Calculated properties

* orthorhombic Sc2InN3(001) slab (Immm), thickness t = 19.2 Å: DFT-LDA theoretical energy gap 0.41 eV
* rhombohedral GeSiCSn(11-20) slab (R3m), thickness t = 7.4 Å: optB86b-vdW VBM depth below vacuum 4.64 eV
* chalcopyrite CuInSe2(110) slab (I-42d), thickness t = 6.1 Å: HSE VBM depth below vacuum 5.78 eV; vs experiment: CuInSe2 (I-42d): ionisation energy = 5.65 eV (single crystal, (011) face, photoelectron spectroscopy)
* orthorhombic ordered KAg4Te1.5Se1.5 (Pmm2): GGA-PBEsol enthalpy of formation -0.27 eV atom⁻¹
* monoclinic TaVO5 (P2/m): GGA-PBE theoretical energy gap 0.92 eV
* CuAu-ordered GaAlN2 (P-4m2), neutral Li interstitial, 32-atom cell: GGA-PBEsol largest displacement of a host atom 0.106 angstrom
* shandite-type Co3InSnS2, Bi atom occupying a Sn lattice site (Bi_Sn), 1 out of 4: PW91 (remark: doubtful: it includes the strain energy of another functional's geometry) substitutional energy 0.80 eV
* WC (Cmcm), (001) surface, 4.5 Å film: GGA-PBEsol mean NN distance 2.000 angstrom, slab thickness between the outermost nuclei 2.990 angstrom, shortest nearest-neighbor distance 1.959 angstrom
* Pb2GeSiO8 (Pmmm): MACE-MPA-0 (machine-learned potential) highest Γ-point phonon frequency of the simulation cell 722.5 cm-1
* monoclinic ordered PtGe0.5Si0.5(010) slab (P21/m), thickness t = 5.5 Å: GGA-PBEsol E_vac − E_F 4.83 eV
* TaNbWC3 (I4mm), (110) surface, 8.8 Å film: GGA-PBE density of states N(E) averaged over approximately E_F ± 0.2 eV 0.471 states/eV per atom
* monoclinic Pt3PdSi4 (Pm), Co atom occupying a Pd lattice site (Co_Pd), 1 out of 4: GGA-PBE substitutional energy -0.08 eV
* TaNbC (P3m1), neutral Ta interstitial, 27-atom cell, from the pure elements: GGA-PBEsol energy of formation 8.32 eV
* SnGeSe4 (P2/m): PET-OMAD-S (machine-learned potential) (remark: doubtful: it includes the strain energy of another functional's geometry) enthalpy of formation -0.24 eV atom⁻¹
* K4IrO4 (I4/m): GGA-PBEsol (remark: doubtful: the gap is so narrow that the bands may be inverted) average electron effective mass 4.18 m0
* orthorhombic HfZrN(100) slab (Pmn21), thickness t = 8.2 Å: GGA-PBE specific surface energy 2.26 J/m^2
* NiAs-type CrTe(11-20) slab, thickness t = 8.3 Å: WC theoretical energy gap 0.00 eV; vs experiment: bulk CrTe (B8_1 (NiAs type), P63/mmc): band gap = 0 eV (metallic, no gap)
* hcp Cd: GGA-PBEsol (remark: doubtful) density of states N(E) averaged over approximately E_F ± 0.2 eV 0.261 states/eV per atom, average Fermi velocity 12.87 10⁵ m/s
* monoclinic ordered Ga0.4Al0.6P0.2Sb0.8 (Cm), neutral Sb-site vacancy (V_Sb) (next to 1 Al and 3 Ga), 30-site supercell: GGA-PBEsol theoretical energy separation between the highest filled and lowest empty states 0.000 eV
* monoclinic ZrSnS4 (P2/m): PBE+D3(BJ) enthalpy of formation -1.04 eV atom⁻¹
* PtCu (C2/m): GGA-PBEsol enthalpy of formation -0.11 eV atom⁻¹
* orthorhombic ordered Zr0.5Ti0.5Sn(100) slab (Pmn21), thickness t = 6.3 Å: GGA-PBEsol E_vac − E_F 3.99 eV
* tetragonal LiAgCl2(110) slab (P4/mmm), thickness t = 10.7 Å: GGA-PBEsol specific surface energy 0.15 J/m^2
* orthorhombic TiNbSi4 (F222): GGA-PBE density of states N(E) averaged over approximately E_F ± 0.4 eV 0.287 states/eV per atom
* hexagonal LuYIr6BC3 (P-6m2): GGA-PBE density ρ 15.36 g/cc, mean NN distance 2.343 angstrom, a-axis length 5.384 angstrom, length of lattice vector c 6.305 angstrom, mean interatomic distance between boron and its 6 nearest neighbouring atoms 2.251 angstrom, mean interatomic distance between carbon and its 6 nearest neighbouring atoms 2.202 angstrom
* monoclinic In2Ga3AlAs6 (Cm): MACE-MPA-0 (machine-learned potential) enthalpy of formation -0.32 eV atom⁻¹
* monoclinic ordered HgIn0.5Ga1.5Se4 (C2): GGA-PBE average electron effective mass 0.12 m0
* orthorhombic MnCoNi2 (Pmmm): MEAM (force field) (remark: not the ground state) lowest zone-center optical phonon frequency (negative if imaginary) 135.2 cm-1
* monoclinic Ge (C2/m): r²SCAN mean interatomic distance between germanium and its 4 nearest neighbouring atoms 2.461 angstrom
* orthorhombic PtSi (Pnma), (001) surface, 14.8 Å film: GGA-PBE E_vac − E_F 4.75 eV; vs experiment: PtSi (Pnma): work function = 5.4 eV (300 K)
* orthorhombic TiCrSi2(100) slab (Imm2), thickness t = 4.4 Å: MACE-MPA-0 (machine-learned potential) specific surface energy 1.89 J/m^2
* orthorhombic TaMo(010) slab (Cmmm), thickness t = 11.6 Å: GGA-PBE mean NN distance 2.746 angstrom, slab thickness between the outermost nuclei 9.315 angstrom, shortest nearest-neighbor distance 2.717 angstrom